## ReMoNb2S8 [Pmm2], uniaxial strain ∥ [100]: +1.6%
GFN1-xTB (tight binding) results
volume: 16.3 Å³/atom

## Pt2CoSi6 [Immm], external pressure of 2.5 GPa
LAK results
density of states within about 0.2 eV of the Fermi level: 0.144 states/eV per atom

## Pb2SnTiO6 [P4mm], -1% biaxial strain in the (001) plane
r2SCAN meta-GGA results
energy relative to the unstrained cell: 2.015 meV/atom
mean in-plane stress, positive in tension: -2.287 GPa

## VCoSi [F-43m]
PET-OMat-S (machine-learned potential) results
bulk modulus: 190 GPa

## In5BN6 [Cm]
PET-MAD-S 1.6 (machine-learned potential) results
remark: without LO-TO splitting
highest zone-center phonon: 1029 cm-1

## W3MoSe5Te3 [P3m1], +1.5% shear strain between [11-20] and [0001]
GLLB-SC results
remark: doubtful
hole mass (harmonic mean over directions): 0.759 m_e

## NbTaLi2O6 [Pmm2]
r2SCAN meta-GGA results
formation energy: -2.81 eV/atom

## Hg3S2Te [P3m1]
r2SCAN meta-GGA results
lowest optical phonon at the zone centre (negative if imaginary): 10.68 cm⁻¹

## LuLa3O6 [Pm]
DFT (PBE) results
volume: 16.0 Å³/atom

## Be2InN2Cl [P-6m2]
DFT (PBE) results
volume: 11.4 Å³/atom

## MoSeTe [P-3m1], +1% biaxial strain in the (0001) plane
PET-OMAD-S+D3(BJ) (machine-learned potential) results
energy relative to the unstrained cell: 2.399 meV/atom
mean in-plane stress, positive in tension: 1.840 GPa

## TiWO5 [I4mm], at 12 GPa
r2SCAN meta-GGA results
calculated smallest direct gap: 1.316 eV

## Ir2B3C [Pmn2_1]
PET-OMat-S (machine-learned potential) results
remark: without LO-TO splitting
highest zone-center phonon: 1019 cm-1

## face-centered cubic Ir
DFT (PBEsol) results
density of states within about 0.2 eV of the Fermi level: 0.905 states/eV per atom
mean Fermi velocity: 7.939 10⁵ m/s
shear modulus (Hill average): 242.3 GPa
Young's modulus (Hill average): 602.6 GPa
elastic constant C11: 648.9 GPa
elastic constant C12: 262.5 GPa
observed: shear modulus 220.6 GPa, Young's modulus 528 GPa, C11 580 GPa (single crystal, 300 K), C12 252 GPa (0 K)

## O3-ScNaO2, ε_biax = +3% in the (0001) plane
DFT (PBE) results
volume: 12.5 Å³/atom
observed: unstrained ScNaO2 (R-3m): volume 11.77 Å³/atom (diffraction)

## ZrHfSi2O8 [I-4m2], +1.6% biaxial strain in (001), no Poisson relaxation
DFT (PBE) results
energy relative to the unstrained cell: 7.289 meV/atom
mean in-plane stress, positive in tension: 6.279 GPa